DFT results

formula	space group	case	functional	remark	calculated least direct gap [eV]	lab value
orthorhombic PrScO3	-	on the r2SCAN structure	DD-RSH-CAM	4f levels left out	7.38	band gap 4.74 eV
α-TeO2	No. 92	on the r2SCAN structure	HSE06 hybrid DFT	-	4.22	smallest direct gap 3.79 eV (alpha-TeO2 (paratellurite), powder, diffuse reflectance spectroscopy)
Ba3P3O10Cl	Pca21	on the r2SCAN structure	HSE06 hybrid DFT	-	7.04	-
perovskite YFeO3	-	-	revPBE	-	0.72	band gap 2.6 eV
Pb3(B3O7)(NO3)	No. 62	-	HSEsol	-	4.49	-
zinc-blende ZnSe	No. 216	-	r²SCAN+D3	-	1.94	band gap 2.58 eV (sphalerite, at Γ)
chalcopyrite CdSnP2	-	on the r2SCAN+rVV10 structure	mTASK	-	1.59	band gap 1.14 eV
AsI3	No. 148	on the r2SCAN+rVV10 structure	an optimally tuned hybrid with spin-orbit coupling	-	3.02	-
green phase BaDy2CuO5	-	-	r2SCAN meta-GGA	4f levels left out	1.59	-
ferroelectric Sn2P2S6	-	-	r²SCANh	-	2.99	-
antifluorite Mg2Ge	-	-	r²SCAN+D3	-	1.79	smallest direct gap 1.64 eV (antifluorite, E0 transition at k = 0, tentative assignment, electroreflectance)
Sr(OH)2	Pnma	-	optB86b-vdW	-	4.34	-
wurtzite-stannite Cu2CdSiS4	-	-	DFT-LDA	-	1.15	band gap 2.45 eV (orthorhombic)
K2AgIn3Se6	C2/c	-	AM05	-	1.13	-
iridium selenide (IrSe2)	No. 62	on the r2SCAN structure	HSE06 hybrid DFT	-	1.01	-
BSb	No. 216	on the r2SCAN structure	DD-r²SCANH with spin-orbit coupling	-	3.05	-